Computed values

AuGa2 (space group Fm-3m) by rev-vdW-DF2 → cell length a 6.183 angstrom [measured: a = 6.07 Å (fluorite type (C1))]
MoBr3 (space group Pmmn) by MS2 → cell length a 6.115 angstrom, lattice parameter b 12.106 angstrom, c-axis length 7.003 angstrom [measured: a = 6.077, b = 11.442, c = 6.605 Å (X-ray diffraction, on the paper's own axes)]
hexagonal caesium manganese bromide (space group P63/mmc) by r²SCAN+D3 → cell length a 7.599 angstrom, c-axis length 6.415 angstrom [measured: a = 7.609 Å (CsNiCl3 type)]
full-Heusler Ni2ZrSn by HSE06+D3 → cell length a 6.159 angstrom [measured: a = 6.276 Å (diffraction)]
orthorhombic lutetium monosilicide (space group Cmcm) by OFR2 → cell length a 4.112 angstrom, lattice parameter b 10.187 angstrom, c-axis length 3.737 angstrom [measured: a = 4.15, c = 3.75 Å (on the paper's own axes)]
Pd2TiIn (space group Fm-3m) by revPBE+D3 → cell length a 6.332 angstrom [measured: a = 6.365 Å]
trippkeite copper(II) metaarsenite by optB88-vdW → cell length a 8.687 angstrom, c-axis length 5.622 angstrom [measured: a = 8.57 Å (trippkeite, X-ray powder diffraction)]
full-Heusler Co2VGa by BLYP → cell length a 5.841 angstrom [measured: a = 5.779 Å]